WHfN<sub>2</sub> in P-6m2, hexagonal / GGA-PBE / ΔE<sub>f</sub> -0.89 eV atom⁻¹
Mg<sub>2</sub>GeSiO<sub>6</sub> in R3, rhombohedral / PBE+D3(BJ) / ΔE<sub>f</sub> -2.46 eV atom⁻¹
HfZrSi2O8 in I-4m2 / GGA-PBEsol (remark: doubtful: it includes the strain energy of another functional's geometry) / ΔE<sub>f</sub> -3.27 eV atom⁻¹
Ge<sub>5</sub>Si<sub>3</sub>C<sub>4</sub> in Pm, monoclinic / DFT-LDA (remark: doubtful: it includes the strain energy of another functional's geometry) / ΔE<sub>f</sub> 0.49 eV atom⁻¹
NbTaTiC<sub>3</sub> in I4mm, tetragonal / MACE-MPA-0 (machine-learned potential) / ΔE<sub>f</sub> -0.73 eV atom⁻¹
Nb3Sn in Pm-3m / PET-OMat-S (machine-learned potential) / ΔE<sub>f</sub> -0.09 eV atom⁻¹; vs experiment: NbSn0.3333 (alloy, Pm-3n): formation enthalpy -21.59 kJ/mol (298 K, Knudsen effusion mass spectrometry at high temperature)
GaInPSb in R3m, rhombohedral / PBE+D3(BJ) (remark: doubtful: it includes the strain energy of another functional's geometry) / ΔE<sub>f</sub> -0.02 eV atom⁻¹
Pt2SSeTe2 in No. 6 / PBE+D3(BJ) / ΔE<sub>f</sub> -0.39 eV atom⁻¹
D019 MoRh3 in P63/mmc / GGA-PBEsol (remark: doubtful: it includes the strain energy of another functional's geometry) / ΔE<sub>f</sub> -0.26 eV atom⁻¹
Ta<sub>2</sub>C in R-3m, rhombohedral / SevenNet-0 (machine-learned potential) / ΔE<sub>f</sub> -0.61 eV atom⁻¹; vs experiment: Ta2C (P-3m1): formation enthalpy -197.5 kJ/mol (298 K)
4H-SiC / GGA-PBEsol / ΔE<sub>f</sub> -0.27 eV atom⁻¹; vs experiment: formation enthalpy -66.6 kJ/mol (4H)
Al<sub>2</sub>AsPO<sub>8</sub> in I-4, tetragonal / GGA-PBE (remark: doubtful: it includes the strain energy of another functional's geometry) / ΔE<sub>f</sub> -2.33 eV atom⁻¹
SnGe3C4, sheet / SCAN (remark: doubtful: it includes the strain energy of another functional's geometry) / ΔE<sub>f</sub> 1.07 eV atom⁻¹
Ti<sub>2</sub>FeS<sub>4</sub> in C2/m, monoclinic / DFT-LDA / ΔE<sub>f</sub> -1.42 eV atom⁻¹
In<sub>2</sub>TeSe in P6<sub>3</sub>mc, hexagonal, 2D form, 1 ML / rev-vdW-DF2 / ΔE<sub>f</sub> -0.31 eV atom⁻¹
AlGa<sub>4</sub>In<sub>3</sub>Se<sub>8</sub> in P3m1, trigonal / PBE+D3(BJ) / ΔE<sub>f</sub> -0.52 eV atom⁻¹
Pb<sub>3</sub>Si<sub>3</sub>N<sub>8</sub> in C2, monoclinic / PET-OMAD-S (machine-learned potential) / ΔE<sub>f</sub> 0.03 eV atom⁻¹
H<sub>4</sub>MnO<sub>2</sub>Cl<sub>2</sub> in C2/m, monoclinic / DFT-LDA (remark: not the ground state; doubtful: it includes the strain energy of another functional's geometry) / ΔE<sub>f</sub> -1.30 eV atom⁻¹; vs experiment: formation enthalpy -261 kcal/mol (298 K)
NiCo in R-3m, rhombohedral / GGA-PBEsol / ΔE<sub>f</sub> 0.01 eV atom⁻¹
Li<sub>4</sub>C<sub>2</sub>PN<sub>3</sub> in Amm2, orthorhombic / GGA-PBEsol / ΔE<sub>f</sub> -0.48 eV atom⁻¹
wurtzite SiGe in P63mc / SevenNet-0 (machine-learned potential) / ΔE<sub>f</sub> 0.00 eV atom⁻¹
NiPtGeSi in P2<sub>1</sub>/m, monoclinic / r2SCAN meta-GGA (remark: doubtful: it includes the strain energy of another functional's geometry) / ΔE<sub>f</sub> -0.48 eV atom⁻¹
SnGePI in Pmn2<sub>1</sub>, orthorhombic / rev-vdW-DF2 / ΔE<sub>f</sub> -0.30 eV atom⁻¹
Zn2SnGeO6 in C2/m / DFT-LDA / ΔE<sub>f</sub> -1.84 eV atom⁻¹
BiSbBr<sub>6</sub> in C2, monoclinic / PBE+D3(BJ) / ΔE<sub>f</sub> -0.90 eV atom⁻¹
α-SnO in P4/nmm, sheet, 1 layer / DFT-LDA / ΔE<sub>f</sub> -1.40 eV atom⁻¹
HfSiC<sub>2</sub> in Cm, monoclinic / WC (remark: doubtful: it includes the strain energy of another functional's geometry) / ΔE<sub>f</sub> -0.10 eV atom⁻¹
Co<sub>4</sub>Mo<sub>3</sub>VSi<sub>4</sub> in P-43m, cubic / GGA-PBE / ΔE<sub>f</sub> -0.30 eV atom⁻¹
PbZnSSe in P63mc / PET-MAD-S 1.6 (machine-learned potential) / ΔE<sub>f</sub> -0.69 eV atom⁻¹
MnP-type MoAs / GGA-PBE / ΔE<sub>f</sub> -0.24 eV atom⁻¹
Ta<sub>3</sub>Zr<sub>2</sub>HfN<sub>6</sub> in P-62m, hexagonal / GGA-PBE / ΔE<sub>f</sub> -1.35 eV atom⁻¹
Al<sub>2</sub>NiCo in P4/mmm, tetragonal / DFT-LDA (remark: doubtful: it includes the strain energy of another functional's geometry) / ΔE<sub>f</sub> -0.64 eV atom⁻¹